Simulation summary

Formula; Space group; System; Method; Remark; Result; lab value
ordered Mg0.25Cd0.25Zn0.5; I4/mmm; same cell size and shape as MgAuZn2; BEEF-vdW; -; lowest optical phonon at the zone centre (negative if imaginary) 120.4 cm⁻¹; -
V; Im-3m; -; DFT-PBEsol; -; bulk modulus 197 GPa; bulk modulus 160 GPa (298 K)
MgGa2Se2Te2; P1; -; DFT (LDA); -; mean electron effective mass 0.15 electron masses; -
Ta2Al3; Fdd2; -; MS2; -; density of states within about 0.2 eV of the Fermi level 0.580 states/eV per atom; -
Sr2Pd3Ge; R-3m; -; SevenNet-l3i5 (machine-learned potential); -; lowest optical phonon at the zone centre (negative if imaginary) 58.94 cm⁻¹; -
Rh2CdSn3; Fmmm; -; DFT-HSE06; -; calculated band gap 0.00 eV; -
BaAgZn2Ga; Imm2; at p = 2 GPa; MACE-MPA-0 (machine-learned potential); -; lowest optical phonon at the zone centre (negative if imaginary) 45.60 cm⁻¹; -
K2BeO2; I4/mmm; -; SCAN+rVV10; -; calculated smallest direct gap 3.232 eV; -
Al2O3; P63/mmc; at p = 4 GPa; PET-OMat-S (machine-learned potential); -; volume 9.1 Å³ per atom; Al2O3 (R-3c) at ambient pressure: volume 8.47 Å³/atom (diffraction)
MgHgBe2Te4; P3m1; -; DD-r2SCANH; -; calculated smallest direct gap 1.882 eV; -
KRbMg2Sb2; P4mm; -; DFT-PBEsol; -; highest zone-centre vibration of the computed cell 266.4 cm⁻¹; -
Cu2ZrS3; C2/m; -; DFT-r2SCAN; doubtful; hole mass (harmonic mean over directions) 1.078 m_e; -